Calculations on monoclinic ScSbTi4O11 (Cm, monoclinic) with SevenNet-0+D3(BJ) (machine-learned potential) yield an E_f of -2.87 eV per atom.
With PET-OMat-S (machine-learned potential), we obtain for triclinic Sc2MgSe2Te2 (P1, triclinic) a modulus of rigidity (Hill average) of 6.82 GPa, a VRH-averaged elastic modulus E of 18.19 GPa, a ν (Hill average) of 0.333, an isotropic aggregate VP of 2.718 km s⁻¹, a shear sound speed (polycrystalline) of 1.359 km s⁻¹ and a Debye temperature from elastic constants of 140.3 K.
Calculations on monoclinic HfO2 (P21/c) (+2.25% shear strain between [001] and [010]) with HSE yield a computed minimum vertical band gap of 5.705 eV. Experimentally, unstrained HfO2 (monoclinic, P21/c) has a smallest direct gap of 5.61 eV (powder, 300 K, diffuse reflectance).
Calculations on TaAu3 (Pmmn) with LDA yield a computed VBM–CBM gap of 0.00 eV.
With HSE12, we obtain for orthorhombic Ni2BaSi (Pmmn, orthorhombic) a min. optical phonon freq. at Γ (imag. as negative) of 49.11 cm⁻¹.
Calculations on cubic ordered Si0.75Ge0.25 (Fm-3m, cubic) (cell parameters taken from Ga3Ge) with LDA (remark: doubtful: the k-mesh, or the interpolation on it, may be too coarse) yield a density of states within about 0.2 eV of the Fermi energy of 0.461 states/eV per atom and a Fermi velocity averaged over the Fermi surface of 13.65 10⁵ m/s.
Calculations on Mg2HfO4 (Fd-3m) (at 8 GPa) with r²SCAN (remark: without LO-TO splitting) yield a highest-frequency Γ mode without LO–TO splitting of 834 cm⁻¹.
With HISS, we obtain for hexagonal Ga2FeSi (P63/mmc, hexagonal) (-2.4% equibiaxial strain in (0001)) a min. optical phonon freq. at Γ (imag. as negative) of 116.4 cm⁻¹.
Calculations on orthorhombic ZnBe2SSe2 (Cmc21, orthorhombic) with r²SCAN yield a volumetric mass density of 4.231 g/cm3, a nearest-neighbor distance averaged over all atoms of 2.188 Å, a unit-cell edge length a of 11.00 Å, a cell parameter along the b axis of 6.405 Å, a c of 6.090 Å and a mean bond length between the Be site and its 4 nearest neighbours of 2.209 Å.
Calculations on trigonal ordered GaP0.5As0.5 (P3m1, trigonal) (+0.5% equibiaxial strain in (0001)) with vdW-DF2 yield a computed VBM–CBM gap of 0.00 eV. Experiment gives unstrained GaP0.5As0.5 (alloy, F-43m) a band gap of 2.0 eV (300 K).
Calculations on tetragonal Al2Pt3Sc (P4/mmm, tetragonal) with HISS yield a computed VBM–CBM gap of 0.00 eV.
Calculations on triclinic Au4Se4BrCl3 (P1, triclinic) with rVV10 yield a bulk modulus B of 23 GPa.
With LDA, we obtain for tetragonal Pd5CuTi2 (I4/mmm, tetragonal) (-3.6% equibiaxial strain in (001), other strain components zero) a density of states within about 0.2 eV of the Fermi energy of 1.244 states/eV per atom and a maximum local spin moment of 0.003 μ_B.
With SevenNet-l3i5+D3(BJ) (machine-learned potential), we obtain for trigonal Zr2HfSiC4 (P3m1, trigonal) (+0.75% equibiaxial strain in (11-20)) a cell volume per atom of 14.9 A^3/atom.
Calculations on WGe2 (Fddd) with LDA yield a computed VBM–CBM gap of 0.00 eV.
Calculations on rhombohedral In4CdP4Se (R3m, rhombohedral) (under +2.4% shear between [1-100] and [11-20]) with PBE0+SOC yield a computed minimum vertical band gap of 1.765 eV, a strain energy of 1.667 meV atom⁻¹ and a shear stress of 0.849 GPa.